Calculated properties

formula; space group; system; theory; remark; result; measured
V2CAs; P63/mmc; -; PBE+D3; -; ΔE_f -0.6 eV atom⁻¹; -
PdIn; No. 221; -; DFT-r2SCAN; -; energy required to separate the solid into free neutral atoms 3.81 eV atom⁻¹; -
cubic Laves phase LuAl2; -; -; revPBE; -; ΔE_f -0.5 eV atom⁻¹; -
rock-salt barium selenide; No. 225; after r2SCAN+rVV10 structural relaxation; G0W0 from PBE; -; computed direct gap E_g^dir 3.64 eV; smallest direct gap 3.66 eV (NaCl structure, 2 K, at X)
cesium tetrachlorocuprate; No. 62; -; HSE06+D3; -; "modulus of elasticity in shear (isotropic) 4.36 GPa; E_iso 11.9 GPa; Poisson coefficient ν in the isotropic approximation 0.371; C11 27.7 GPa; C12 7.0 GPa; C13 12.0 GPa"; -
LaAu; No. 62; -; MACE-MPA-0 (a learned potential that was trained on PBE), at its own relaxed structure and not DFT's; -; mean atomic volume 28 A^3/atom; -
potassium lead chloride; No. 14; -; PBE0; it relaxed far from the starting structure; mean atomic volume 29 A^3/atom; volume 27.44 Å³/atom (diffraction)
LuNiC2; Amm2; -; vdW-DF3-opt2; -; "longitudinal wave velocity v_l 5.78 km/s; v_T 3.34 km/s; Debye temperature T_D 486 K"; LuNiC2 (monoclinic CDW superstructure, Cm): Debye temperature 500 K (single crystal, calorimetric, low temperature specific heat)
wulfenite (lead molybdate); No. 88; -; rVV10; -; computed direct gap E_g^dir 2.72 eV; -
CsCl-type cesium iodide; No. 221; -; RPBE; -; static relative permittivity 15; static permittivity 6.31
barium manganese fluoride; No. 36; -; SCAN; -; bulk modulus K 59 GPa; -
LuAg2; No. 139; -; MS2; -; ΔE_f -0.3 eV atom⁻¹; -
Cu2ZnGeSe4; I-4; on the r2SCAN structure; B3LYP; -; computed energy gap 1.3 eV; band gap 1.38 eV (powder, diffuse reflectance)
Cs2Hg3S4; Ibam; -; SCAN; -; ΔE_f -0.7 eV atom⁻¹; -
rock-salt zirconium carbide; -; -; BEEF-vdW; -; "longitudinal wave velocity v_l 8.18 km/s; v_T 4.98 km/s; Debye temperature T_D 694 K"; longitudinal speed of sound 8.24 km/s (298 K), Debye temperature 649 K (NaCl type, calorimetric)
potassium tantalate; No. 221; -; DFT-PBEsol; the highest polar mode's; ν_TO(Γ) 527 1/cm; -
RbSn2Br5; I4/mcm; -; BEEF-vdW; -; ΔE_f -1.1 eV atom⁻¹; -
Cr5Ge3; No. 140; -; rev-vdW-DF2; -; ΔE_f 0.0 eV atom⁻¹; -
Pb2NbO2(SeO3)2Cl; No. 4; -; r²SCAN+D4; -; mean atomic volume 16 A^3/atom; volume 16.40 Å³/atom (293 K, diffraction)
YAG (Y3Al5O12); Ia-3d; -; HSE06+D3; -; "C33 351 GPa; C44 118 GPa; C66 118 GPa"; C44 115 GPa (cubic)
chalcopyrite cadmium silicon arsenide; No. 122; -; DFT-PBE; -; static relative permittivity 17; -
dolomite (calcium magnesium carbonate); -; -; r²SCAN0; of the electrons alone, at long wavelengths; "real part of the refractive index 1.59; Δn 0.154"; refractive index 1.61 (dolomite, powder, mean index), size of the birefringence 0.18 (dolomite, single crystal)
CaTi2O4-type magnesium chromite; -; -; revTPSS; -; "cell length a 2.840 Å; length of lattice vector b 9.497 Å; lattice parameter c 9.693 Å"; a = 2.851, b = 9.489, c = 9.679 Å (powder, X-ray diffraction, on the paper's own axes)
inverse spinel cobalt ferrite; No. 74; -; HSE06+D3; D3 may have made this false; computed direct gap E_g^dir 2.13 eV; -
Li2In2GeSe6; No. 9; -; PBE0; -; computed energy gap 2.9 eV; band gap 2.3 eV
zinc-blende beryllium sulfide; -; -; revPBE+D3; -; cell length a 4.782 Å; a = 4.85 Å (zincblende, 298 K)
GdScS3; Pnma; -; DFT-HSE06; -; ΔE_f -2.2 eV atom⁻¹; -
FeGe(OH)6; No. 1; -; DFT-r2SCAN; -; energy required to separate the solid into free neutral atoms 4.07 eV atom⁻¹; -
Magnéli phase tetratitanium heptoxide; -; -; SCAN; -; ΔE_f -3.3 eV atom⁻¹; formation enthalpy -3404.5 kJ/mol (single crystal, 298.15 K, 3rd law equilibria)
KY(TeO3)2; No. 62; -; vdW-DF2; -; ΔE_f -2.1 eV atom⁻¹; -
Sr(NO3)2; Pa-3; -; PBE0; -; cell length a 7.845 Å; a = 7.78 Å (293 K)
KEuGeS4; No. 4; -; revPBE+D3; -; net spin moment 0.9 μB/atom; -